Within revTPSS, body-centered cubic V is found to have a net spin moment of 0.00 μB/atom.

Fe2O9Se3 [P63/m] was studied in r²SCAN (remark: in its own antiferromagnetic order), where its net spin moment equals 0.00 μB/atom.

Within vdW-DF2, C14 Fe2Sc [P63/mmc] is found to have a net spin moment of 0.91 μB/atom. As measured, Fe2Sc (P63/mmc) has a net moment of 0.967 μB/atom (at 4.2 K, by magnetometry).

Heusler Ni2HfAl [Fm-3m] was studied in r2SCAN0, where its net spin moment equals 0.00 μB/atom.

CsCl-type CoTi was studied in PBE+D3, where its net spin moment equals 0.42 μB/atom.

CeO4P [P21/c] was studied in BLYP, where its net spin moment equals 0.17 μB/atom.

Within revPBE+D3, gillespite I (BaFeO10Si4) (remark: D3 may have made this false) is found to have a net spin moment of 0.25 μB/atom.

Within optB86b-vdW, rock-salt NV [Fm-3m] is found to have a net spin moment of 0.00 μB/atom.

gamma′-Fe4N [Pm-3m] was studied in PBE+U, where its net spin moment equals 1.11 μB/atom. Experiment gives it a saturation moment per atom of 1.78 μB (cubic, low temperature).

Within HSEsol, Eu [Im-3m] (remark: in its own antiferromagnetic order) is found to have a net spin moment of 0.00 μB/atom.

Within PBE+D3, B2Co3Lu [P6/mmm] is found to have a net spin moment of 0.00 μB/atom.

SmCrO3 [Pnma] was studied in r2SCAN0 (remark: in its own antiferromagnetic order; 4f moments left out), where its net spin moment equals 0.00 μB/atom.

Within rVV10, Cu3Au-type CrPt3 is found to have a net spin moment of 0.68 μB/atom. In the lab, it shows a saturation moment per atom of 0.545 μB (Cu3Au type, 0 K, ordered state).

Heusler Ru2MnSi [Fm-3m] was studied in RPBE (remark: in its own antiferromagnetic order), where its net spin moment equals 0.00 μB/atom.

yttrium iron garnet (Fe5O12Y3) was studied in vdW-DF2, where its net spin moment equals 0.25 μB/atom. As measured, it has a saturation moment per atom of 0.248 μB (garnet, magnetisation versus temperature).

Fe3Y [R-3m] was studied in r²SCAN, where its net spin moment equals 1.64 μB/atom. In experiments on it, the saturation moment per atom is 1.25 μB.

Pb2MnO4 [P-421c] was studied in GGA-PBE (remark: in its own antiferromagnetic order), where its net spin moment equals 0.00 μB/atom.

Within r2SCAN0, CdI2-type Cl2V [P-3m1] (remark: in its own antiferromagnetic order) is found to have a net spin moment of 0.00 μB/atom.

Mn15Si26 [I-42d] was studied in revPBE+D3, where its net spin moment equals 0.00 μB/atom.

CGeV2 MAX phase was studied in vdW-DF3-opt2, where its net spin moment equals 0.00 μB/atom.

Within r2SCAN+rVV10, FeGe3K2Se8 [P21] (remark: in its own antiferromagnetic order) is found to have a net spin moment of 0.00 μB/atom.

Within r2SCAN+D3, Heusler Rh2MnSn [Fm-3m] is found to have a net spin moment of 1.25 μB/atom. As measured, it has a saturation moment per atom of 0.775 μB (L21, spontaneous magnetisation at 4.2 or 5 K).

Within DFT-LDA, CuGd2O4 [I4/mmm] (remark: in its own antiferromagnetic order) is found to have a net spin moment of 0.00 μB/atom.

Within BLYP, UN [Fm-3m] is found to have a net spin moment of 0.73 μB/atom.